Calculated properties

## hexagonal HfC (hafnium monocarbide) (P63/mmc, #194)
PBE results
density: 10.57 g/cm³
mean distance to the nearest neighbour: 2.228 Å
lattice constant a: 3.858 Å
lattice constant c: 4.643 Å
mean distance from the Hf site to its 4 nearest neighbours: 2.251 Å
experiment: HfC (NaCl type, Fm-3m): density = 12.67 g/cm³ (X-ray density)

## monoclinic Sc3NiBC3 (Cm, #8)
PBE results
mean distance from the Ni site to its 4 nearest neighbours: 2.144 Å

## GeSi3 (Cm), -3% biaxial strain in the (001) plane, other dimensions held
PBEsol results
remark: doubtful: the gap is so narrow that the bands may be crossed or inverted
theoretical band gap: 0.13 eV

## rhombohedral SrCaO2 (R-3m, #166), P = 2 GPa
CHGNet 0.3.0 (machine-learned potential) results
lowest optical phonon at the zone centre (negative if imaginary): 112.7 cm⁻¹

## cubic KGaHg2 (F-43m, #216)
PBEsol results
formation energy: -0.02 eV per atom

## Co2ReGa (Fm-3m)
PBEsol results
lowest optical phonon at the zone centre (negative if imaginary): 167.2 cm⁻¹

## tetragonal Ge2SeTe (P4/mmm, #123), P = 1 GPa
PBEsol results
lowest optical phonon at the zone centre (negative if imaginary): -94.81 cm⁻¹

## orthorhombic KAgAlF5 (Pmmm, #47), sheared by +2.25% between the [001] and [100] axes
PBE+D3 results
energy relative to the unstrained cell: 0.623 meV/atom
shear stress: 0.295 GPa

## SnSi3O8 (P3), +3% biaxial strain in the (0001) plane
PBEsol results
remark: doubtful
hole mass (harmonic mean over directions): 1.596 m_e

## beta-carborundum, -2.4% uniaxial strain parallel to [001]
PBEsol results
lowest optical phonon at the zone centre (negative if imaginary): 790.6 cm⁻¹
mean electronic relative permittivity: 7.053
long-wavelength refractive index (mean over directions): 2.656
birefringence (extraordinary less ordinary index): -0.021
experiment: unstrained SiC (3C, F-43m): electronic permittivity = 6.52 (300 K); unstrained SiC (phase not stated): size of the birefringence = 0.043 (visible); unstrained SiC (β, F-43m): refractive index = 2.647 (at 589 nm)

## cubic Au (gold) (Fm-3m, #225)
PBE results
bulk modulus: 139 GPa
experiment: bulk modulus = 166 GPa (298 K)

## monoclinic LaYLu2O6 (Pm, #6)
SCAN results
remark: doubtful: it includes the strain energy of another functional's geometry
formation energy: -3.82 eV per atom

## BaSrHfTiO6 (Pmmm)
PBEsol results
volume: 13.1 Å³ per atom

## trigonal Ce2SnO6 (P-3m1, #164)
PBEsol results
lowest optical phonon at the zone centre (negative if imaginary): 98.00 cm⁻¹
mean electronic relative permittivity: 7.593
long-wavelength refractive index (mean over directions): 2.756

## Ba2SbI (P3m1)
B3PW91 results
theoretical band gap: 2.62 eV

## monoclinic GaAl3Se6 (Cm, #8)
SevenNet-0 (machine-learned potential) results
bulk modulus: 53 GPa

## Rb (Im-3m)
PBEsol results
density of states within about 0.2 eV of the Fermi level: 0.891 states/eV per atom
mean Fermi velocity: 7.308 10⁵ m/s

## BiCoS3 (P4mm), +2% uniaxial strain along [001]
r2SCAN results
density of states within about 0.2 eV of the Fermi level: 0.732 states/eV per atom

## Ba2SrSn3O9 (P4/mmm), -1.5% biaxial strain in the (001) plane
PBEsol results
energy relative to the unstrained cell: 7.069 meV/atom
mean in-plane stress, positive in tension: -5.337 GPa

## monoclinic Bi2Se3 (bismuth triselenide) (C2/c, #15)
revPBE+D3(BJ) results
theoretical band gap: 0.61 eV
experiment: Bi2Se3 (tetradymite, R-3m): band gap = 0.27 eV (298 K)

## monoclinic Ga3Al3NP5 (Cm, #8)
r2SCAN results
remark: doubtful: it includes the strain energy of another functional's geometry
formation energy: -0.56 eV per atom

## Ge (P43212), -1.2% uniaxial strain along [110]
Tersoff (force field) results
remark: without LO-TO splitting
highest zone-center phonon: 294 cm⁻¹
experiment: Ge (Fd-3m): highest zone-centre phonon = 300 cm⁻¹ (at room temperature, by Raman spectroscopy, on intrinsic Ge)

## orthorhombic CuAsF4 (Cmmm, #65)
PBE results
remark: doubtful
density of states within about 0.2 eV of the Fermi level: 0.438 states/eV per atom

## cubic CsO4Cl
PBE+D3(BJ) results
lowest optical phonon at the zone centre (negative if imaginary): 36.28 cm⁻¹